Simulation summary

Formula	Symmetry	Case	Method	Remark	Result	expt.
(1 0 0)-oriented InGaTe5 surface	I-4	11.9 Å thin film	GGA-PBEsol	-	computed band gap 0.97 eV	-
Bi3SbTe6	Cm	sheet, 1 layer	r²SCAN+D4	-	electron affinity 4.22 eV	-
(11-20)-oriented ScAlN2 surface	P3m1	10.0 Å thin film	HSE	-	computed band gap 3.16 eV	-
thortveitite (Sc2Si2O7)	C2/m	Sn substituting for Sc, 1 in 10	GGA-PBE	-	net spin moment of the cell 1 μB; largest spin moment on one atom 0.174 μB	-
PdAl2	Fm-3m	neutral N interstitial (N_i), Al-rich environment, 48 atoms per supercell	SevenNet-0 (machine-learned potential)	-	formation energy 1.00 eV	-
3R-ZrCl2	R3m	sheet, 3 layers	HSE06@PBE	-	ionization energy 4.07 eV	-
Pt	Fm-3m	substitutional Pd (PdPt), 1 in every 27 substituted	PET-OMAD-S (machine-learned potential)	-	substitution energy -0.15 eV	-
thortveitite-type Mg2As2O7	C2/m	(110) surface, 15.5 Å film	HSE	-	ionization energy 8.92 eV	-
NiCu2Al3	P2/m	-	r²SCAN	-	density of states within about 0.4 eV of the Fermi level 0.192 states/eV per atom	-
rock-salt SrS	-	-	HSE	-	computed band gap 3.48 eV	band gap = 4.3 eV (face-centred cubic)
HfSn2SiO8	P-1	-	GGA-PBE	doubtful: the cell and its end members may not have kept one structure	energy of mixing from Sn3SiO8 and Hf3SiO8 in the R-3 structure -7.859 meV/atom	-
Tl3AsSe3	R3m	-	r²SCAN	-	computed widest gap near the Fermi level 1.013 eV; computed gap between filled and empty levels 1.013 eV	band gap = 1.3 eV
HfZrSiGeO8	P2	-	GGA-PBE	-	shear modulus (Hill average) 62.50 GPa; Young's modulus (Hill average) 167.9 GPa; highest zone-centre vibration of the computed cell 837.6 cm⁻¹; energy of mixing from HfZrSi2O8 and HfZrGe2O8 in the C222 structure 3.355 meV/atom	-
Sr2PbTiO6	P4mm	Ti-site Ta (TaTi), 1 in every 4 substituted	revTPSS	doubtful: it includes the strain energy of another functional's geometry	substitution energy -0.20 eV	-
Al2PSb	R3m	neutral Al-on-Sb antisite, 28-atom cell	LAK	-	computed widest gap near the Fermi level 0.451 eV; computed gap between filled and empty levels 0.000 eV	-
HfTiRuCu	P4mm	-	GGA-PBEsol	-	density of states within about 0.2 eV of the Fermi level 0.837 states/eV per atom; mean Fermi velocity 2.998 10⁵ m/s	-
(1 0 0)-oriented Ga3PAs2 surface	Imm2	4.0 Å thin film	GGA-PBE	-	electron affinity 3.67 eV	-
hcp Re	P6_3/mmc	neutral monovacancy (VRe), supercell of 36 atoms	TPSS	-	density of states within about 0.4 eV of the Fermi level 0.916 states/eV per atom	-
Al3AsSb2	P-4m2	neutral interstitial Al (Al_i), 24-atom supercell, referenced to the pure elements	GGA-PBE	doubtful	formation energy 2.00 eV	-
ZrTi4N5	R-3m	neutral vacancy on the Zr sublattice (VZr), supercell of 40 atoms	r²SCAN	-	density of states within about 0.4 eV of the Fermi level 0.365 states/eV per atom	-
Fe2C	Pnnm	(001) surface, 7.0 Å film	GGA-PBEsol	-	work function 4.61 eV	-
(11-20)-oriented δ1-MoN surface	-	4.3 Å thin film	GGA-PBEsol	-	work function 4.17 eV	MoN (phase not stated): work function = 5.33 eV (capacitor top electrode material)
2Ha-TaSe2	-	neutral vacancy on the Ta sublattice (VTa), Ta-rich environment, 24 atoms per supercell	r²SCAN	doubtful: it includes the strain energy of another functional's geometry	formation energy 4.13 eV	-
TaNbTe8	P422	-	GGA-PBE	-	lowest optical phonon at the zone centre (negative if imaginary) 63.72 cm⁻¹	-
MoW3Te8	Pm	neutral vacancy on the W sublattice (VW) (site 1 of 3), supercell of 24 atoms	optB88-vdW	-	density of states within about 0.4 eV of the Fermi level 0.462 states/eV per atom	-
Mg4S3Te	Pm	Te-site Bi (BiTe) (site 2 of 2), 1 in every 4 substituted	RPBE+D3	doubtful: it includes the strain energy of another functional's geometry	substitution energy 2.33 eV	-
Sn5Si3	P-43m	-	BLYP	-	formation energy 0.16 eV per atom	-
3R-MoSe2	-	two-dimensional (2D) nanosheet, 4-layer-thick film	r²SCAN	-	computed band gap 0.94 eV	MoSe2 (R3m): optical gap = 1.54 eV (nanostructure, 1 layer, photoluminescence)
MnP-type IrSi	Pnma	(100) surface, 5.6 Å film	LDA	-	density of states within about 0.2 eV of the Fermi level 0.829 states/eV per atom	-
Nb2W2S4TeSe3	-	sheet	GGA-PBEsol	-	work function 5.69 eV	-
MoGeSi	I4mm	-	r²SCAN	-	volume 14.2 Å³ per atom	-
(11-20)-oriented Pb2SnSSe2 surface	P3m1	8.6 Å thin film	PW91	doubtful: it includes the strain energy of another functional's geometry	surface energy 0.21 J/m²	-